First-principles data

With r2SCAN, we obtain for calcium magnesium oxide (Pmmn) an incompressibility of 136 GPa. With r2SCAN+rVV10, we obtain for KAlHfSiN4 (P21/m) an incompressibility of 157 GPa. With r2SCAN+rVV10, we obtain for ordered CoSb<sub>1.5</sub>As<sub>1.5</sub> (R-3) an incompressibility of 110 GPa. Calculations on Ba<sub>5</sub>Al<sub>4</sub>Ge<sub>2</sub>O<sub>7</sub> (P-31c) with r2SCAN yield an incompressibility of 54 GPa. With r2SCAN+U, we obtain for Mg10Ni5Sc4O21 (C2/c) an incompressibility of 170 GPa. Calculations on ordered Sn<sub>0.5</sub>Ge<sub>0.5</sub>P<sub>2</sub>N<sub>4</sub> (Pc) with r2SCAN+rVV10 yield an incompressibility of 101 GPa. With r2SCAN, we obtain for ReCoAlSi (F-43m) an incompressibility of 243 GPa. Calculations on Zn<sub>5</sub>S<sub>3</sub>F<sub>4</sub> (P-4m2) with r2SCAN+rVV10 yield an incompressibility of 85 GPa. With r2SCAN+U, we obtain for Rb3Mo2O8 (C2/m) an incompressibility of 25 GPa. Calculations on antimony(V) oxide (C2/c) with r2SCAN yield an incompressibility of 151 GPa. With r2SCAN+rVV10, we obtain for PoO(TeO<sub>3</sub>) (Pnma) an incompressibility of 59 GPa. Calculations on TiNb<sub>3</sub>Se<sub>2</sub> (C2/m) with r2SCAN yield an incompressibility of 117 GPa. With PBEsol, we obtain for HfPd<sub>2</sub>Ag<sub>2</sub> (Cmmm) an incompressibility of 160 GPa. Calculations on Zr<sub>5</sub>Ge<sub>3</sub>Te (C2/c) with r2SCAN yield an incompressibility of 119 GPa. With r2SCAN+rVV10, we obtain for CdZn<sub>2</sub>Sn<sub>3</sub>N<sub>6</sub> (Pc) an incompressibility of 148 GPa. Calculations on TbNi₄B (#191) with r2SCAN yield an incompressibility of 176 GPa. Calculations on Re<sub>23</sub>OsAl<sub>24</sub>Si<sub>24</sub> (Amm2) with r2SCAN yield an incompressibility of 226 GPa. With r2SCAN, we obtain for La<sub>6</sub>Ce<sub>3</sub>N<sub>10</sub> (C2/m) an incompressibility of 113 GPa. Calculations on V<sub>5</sub>O<sub>8</sub>(PO<sub>4</sub>)<sub>3</sub> (P4/n) with r2SCAN yield an incompressibility of 42 GPa. With r2SCAN, we obtain for V<sub>5</sub>O<sub>9</sub> (P-1) an incompressibility of 123 GPa. With r2SCAN, we obtain for K<sub>8</sub>Sr<sub>8</sub>BiV<sub>7</sub>O<sub>32</sub> (P1) an incompressibility of 60 GPa. With r2SCAN, we obtain for AlCr3O6 (R3) an incompressibility of 240 GPa. Calculations on Ca<sub>3</sub>Ni<sub>3</sub>Au<sub>2</sub> (R-3m) with r2SCAN yield an incompressibility of 73 GPa. With r2SCAN+rVV10, we obtain for In12Sn5Te12 (I-43m) an incompressibility of 30 GPa. Calculations on ScCuSb (F-43m) with r2SCAN yield an incompressibility of 92 GPa. Calculations on Cu<sub>6</sub>As (P6<sub>3</sub>/m) with r2SCAN yield an incompressibility of 145 GPa. Calculations on erlichmanite (osmium disulfide) with r2SCAN yield an incompressibility of 208 GPa. Calculations on α-copper indium diselenide with r2SCAN yield an incompressibility of 61 GPa. As measured, it has a bulk modulus of 72 GPa (X-ray diffraction in a diamond anvil cell). Calculations on HfZn<sub>2</sub>Al (P4/mmm) with r2SCAN yield an incompressibility of 115 GPa. With r2SCAN, we obtain for VP<sub>2</sub>O<sub>6</sub> (C2/c) an incompressibility of 89 GPa. Calculations on Cu<sub>7</sub>Se<sub>4</sub> (I4<sub>1</sub>/amd) with r2SCAN yield an incompressibility of 84 GPa. With r2SCAN, we obtain for Zr<sub>3</sub>InC<sub>2</sub>Bi (P2/m) an incompressibility of 111 GPa.